DFT results

Mg2Si3O8 (space group C2/m) / r²SCAN / volume 9.0 Å³ per atom
Be2InNb6O11 (space group P-3m1) / r²SCAN / volume 14.0 Å³ per atom
SnKP (space group No. 186) / HSE06 / calculated band gap 1.43 eV
MoZn$_3$N$_4$ (space group No. 186) / HSE06 / calculated band gap 3.65 eV
(111) TiLiSiO$_4$ surface (space group No. 91) / r²SCAN / surface energy 1.48 J/m²
HgAg$_2$SiTe$_3$Se (space group No. 8) / HSE06 / calculated least direct gap 0.93 eV
AuZnAgSiTe$_4$ (space group No. 82) / r²SCAN / net moment 0.00 μB per atom
Y$_3$C$_4$I$_2$ (space group No. 12) / rev-vdW-DF2 / volume 20.8 Å³ per atom
Nb$_4$O$_9$ (space group No. 83) / r²SCAN / calculated band gap 0.30 eV
FeMnNaO$_4$ (space group No. 59), element: Na, temperature: 600, vacancies: 2 / PET-OMat corrected by r2SCAN, by classical dynamics / log10 of Na's tracer diffusion coefficient (or its upper limit) at 600 K with 2% of its sites empty, in dynamics under a potential corrected by DFT -5.25 cm²/s / log ionic conductivity of Na (or its upper limit) at 600 K with 2% of its sites empty -0.47 log₁₀ of S/cm / activation energy of Na's diffusion with 2% of its sites empty, in dynamics under a potential corrected by DFT 0.25 eV
Ga$_6$Sr$_4$O$_{13}$ (space group No. 217) / GGA-PBEsol / density 4.10 g/cm³ / energy above competing phases 66 meV/atom
Ru$_8$Tl$_8$O$_{27}$ (space group No. 115), V$_{O}^{0}$, O-rich conditions / r²SCAN / defect formation energy 0.83 eV
ZnCd$_3$Hg$_2$F$_{12}$ (space group No. 25) / r2SCAN+rVV10 / calculated band gap 2.49 eV
BiF5 (space group Cmc21) / HSE06+D3 / calculated band gap 3.09 eV
Zn3Ga3O8 (space group R-3m), neutral O vacancy, O-rich / r²SCAN / defect formation energy 0.70 eV
CaSO$_3$ (space group No. 173) / r²SCAN / density 2.95 g/cm³ / energy above competing phases 58 meV/atom / cohesive energy 5.05 eV/atom
InN / the study of doping limits (r2SCAN, against HSE06's band edges) / p-type doping limit above the valence-band top 0.09 eV / n-type doping limit below the conduction-band bottom -2.89 eV
Al$_9$Ga$_2$Cu$_3$O$_{18}$ (space group No. 2) / r²SCAN / volume 9.8 Å³ per atom
Mn$_2$KN$_2$ (space group No. 139) / r²SCAN / volume 15.1 Å³ per atom
Sn$_5$TiO$_{12}$ (space group No. 13) / r2SCAN+rVV10 / bulk modulus 208 GPa
BaCuGe (space group P63/mmc), (10-11) surface / r²SCAN / work function 2.89 eV
Li2BaSrP2 (space group P-3m1) / HSE06 / volume 23.6 Å³ per atom
Al$_2$OsRu$_2$Ti (space group No. 65) / r²SCAN / shear modulus 115 GPa / Young's modulus 296 GPa
CuSrSF (space group No. 129) / HSEsol / calculated least direct gap 2.90 eV / density 5.14 g/cm³ / energy above competing phases -23 meV/atom [experiment: band gap 3.1 eV]